1. Sc5InN6 (space group Cmmm, no. 65): PET-MAD-S 1.6 (machine-learned potential) (remark: without LO-TO splitting) ω_max(Γ) 579 cm-1
2. sodium iridate (space group C2/m, no. 12): PBE unit-cell parameter a 5.540 Å, length of lattice vector b 9.571 Å, length of lattice vector c 5.643 Å, angle between the a and c axes of the conventional cell 109.5 deg; vs expt.: a = 5.427, b = 9.395, c = 5.614 Å (monoclinic honeycomb, single crystal, x-ray diffraction, on the paper's own axes)
3. chalcopyrite beryllium silicon nitride (space group I-42d, no. 122), Be_Si (q = 0), supercell size: 32 atoms, reference: pure elements: r2SCAN E_form 5.32 eV
4. ScAl5N6 (space group R3, no. 146), Zn_Sc, 1-in-4 replacement: LDA total spin moment per cell 0.996 Bohr magnetons, largest atomic spin magnetic moment 0.218 Bohr magnetons
5. ordered Sn0.25Ge0.375Si0.375 (space group Pm, no. 6): r2SCAN DOS near EF (about ±0.4 eV) 0.060 states/eV per atom
6. MoAsF (space group R3m, no. 160), 2D sheet, 1-layer: PBE (remark: doubtful) ionization energy 5.72 eV
7. ordered Si2.5Ge0.5N4 (space group Pm, no. 6), Va_N (q = 0) (site 6 of 8), supercell size: 28 atoms, reference: pure elements: MACE-MPA-0 (machine-learned potential) E_form 4.68 eV
8. Ir4Al3Ga (space group Im-3m): PET-OMAD-S (machine-learned potential) polycrystalline transverse sound velocity 2.666 km/s, elastic Debye temperature θD 373.1 K
9. wurtzite CdTe (space group P63mc), (10-10) surface, 15.9 Å film: HSE06@PBE calculated min. direct gap 1.843 eV; vs expt.: CdTe (P63mc): band gap 1.47 eV (film, UV-Vis absorption)
10. CdZnSSe (space group P3m1), (11-20) surface, 8.2 Å film: PBE EA 4.07 eV
11. InGaS2 (space group P3m1): PET-MAD-S 1.6+D3(BJ) (machine-learned potential) enthalpy of formation -0.77 eV/atom
12. TaWS2Se2 (space group P3m1, no. 156), I_Se (next to 3 W), 1-in-8 replacement: PET-OMat-S (machine-learned potential) (remark: doubtful: it includes the strain energy of another functional's geometry) substitutional energy 1.60 eV